Simulation summary

* Fe2O3 [C2/c]: hybrid DFT (HSE06) average volume per atom 10.8 Å³/atom [expt.: volume 10.07 Å³/atom (293 K, diffraction)]
* SrO3 [Aea2, No. 41]: DFT (r2SCAN) E_form -1.51 eV/atom
* Sc2CrFeSi2 [P21/m]: DFT (r2SCAN) average volume per atom 16.2 Å³/atom
* LuCu5S4 [C2/m, No. 12]: DFT (r2SCAN) density 6.22 g/cc, atomisation energy per atom 4.28 eV/atom [expt.: LuCu5S4 (hexagonal Cu5RTe4 type): density 5.6 g/cm³ (X-ray density)]
* CsK2Bi [F-43m, No. 216]: r2SCAN+rVV10 calculated bandgap energy 0.53 eV
* Li2V(PO4)F2 [P1]: r2SCAN+U (remark: the magnetic order is undecided) net spin moment 0.20 μB per atom
* cubic zinc hexafluorozirconate: DFT (r2SCAN) average volume per atom 16.3 Å³/atom
* KC2N3 (potassium dicyanamide) [C2, No. 5]: DD-r2SCANH calculated bandgap energy 7.98 eV
* NaRuGe4 [I4/mcm, No. 140]: DFT (r2SCAN) net spin moment 0.00 μB per atom
* Zr5ZnSn3 [P63/mcm]: DFT (r2SCAN) density 7.60 g/cc, energy relative to competing phases -49 meV per atom, atomisation energy per atom 5.06 eV/atom, DOS(EF) 0.67 per eV per atom
* LiFeO2 [I-42d], transition: Néel: r2SCAN linear response, Monte Carlo antiferromagnetic ordering temperature T_N from linear-response exchange parameters 969 K [expt.: LiFeO2 (γ (Q_I), tetragonal, ordered, I41/amd): Néel temperature 315 K]
* SiNBr [Iba2]: DFT (r2SCAN) density 3.47 g/cc, energy relative to competing phases 8 meV per atom, atomisation energy per atom 4.72 eV/atom
* Cr2SiB2 [Cmmm, No. 65]: DFT (r2SCAN) G 169 GPa, tensile modulus 424 GPa
* double perovskite Cs2BiCuCl6 [Fm-3m, No. 225]: hybrid DFT (HSE06) calculated smallest direct band-gap energy Eg,dir 3.19 eV
* YCu3S3 [R-3]: DFT (r2SCAN) bulk elastic modulus 84 GPa
* EuBrF [P4/nmm]: BEEF-vdW (remark: the magnetic order is undecided) net spin moment 2.33 μB per atom
* BiPtBr [F-43m, No. 216]: r2SCAN+rVV10 density 9.23 g/cc, atomisation energy per atom 3.73 eV/atom
* GeSi3O8 [P-4]: DFT (r2SCAN) E_form -2.69 eV/atom
* Zr2VH6 [P4/nmm]: DFT (r2SCAN) E_form -0.49 eV/atom
* LiAlSe2 [Pmc21]: hybrid DFT (HSE06) calculated bandgap energy 3.31 eV [expt.: LiAlSe2 (Pna21): band gap 3.6 eV (powder, optical band gap)]
* Ti2Pt2BeSi [P21/m, No. 11], element: Be: PET-MAD, harmonic (on a structure that the potential relaxed and DFT didn't) lowest Γ-point optical phonon frequency from a machine-learned potential (negative if imaginary) 85 cm^-1, ω_max(Γ) (MLIP, no LO-TO splitting) 544 cm^-1, lowest cell-doubling zone-boundary phonon frequency (MLIP, imaginary modes shown as negative) 58 cm^-1, most negative phonon frequency (MLIP, 0 if no imaginary modes) 0 cm^-1, MLIP maximum phonon frequency 555 cm^-1, ⟨ωph⟩ (ML potential) 240 cm^-1
* K2TlFe3O6 [C2/m, No. 12]: DFT (r2SCAN) average volume per atom 12.8 Å³/atom
* K2SiF6 (potassium fluorosilicate) [P-3m1, No. 164]: r2SCAN0 E_form -3.50 eV/atom [expt.: K2SiF6 (Fm-3m): formation enthalpy -2956 kJ/mol (298.15 K, National Bureau of Standards evaluated thermochemical data)]
* TaNI [Pmmn, No. 59]: r2SCAN+rVV10 density 8.18 g/cc, energy relative to competing phases 99 meV per atom, atomisation energy per atom 5.80 eV/atom, DOS(EF) 0.23 per eV per atom
* K2TiReO6 [Fm-3m, No. 225]: DFT (PBE) bulk elastic modulus 169 GPa
* Na2Ni2TeO6 [Pnma, No. 62]: r2SCAN+U average volume per atom 11.8 Å³/atom
* LiSiBO4 [C2221]: DFT (r2SCAN) net spin moment 0.00 μB per atom
* WFe3B2 [P6/mmm, No. 191]: DFT (PBE) net spin moment 0.00 μB per atom
* YCrB4 [Pbam, No. 55]: DFT (r2SCAN) calculated bandgap energy 0.00 eV [expt.: band gap 0.2 eV (orthorhombic YCrB4 type, 300 K, X-ray absorption and emission spectroscopy)]
* Rb2Na4O3 [P-3m1, No. 164]: r2SCAN+U net spin moment 0.00 μB per atom
* Sr(ClO4)2 (strontium perchlorate) [C2/c, No. 15]: r2SCAN+rVV10 net spin moment 0.00 μB per atom
* CsNaCl2 [R-3m]: DFT (PBE) net spin moment 0.00 μB per atom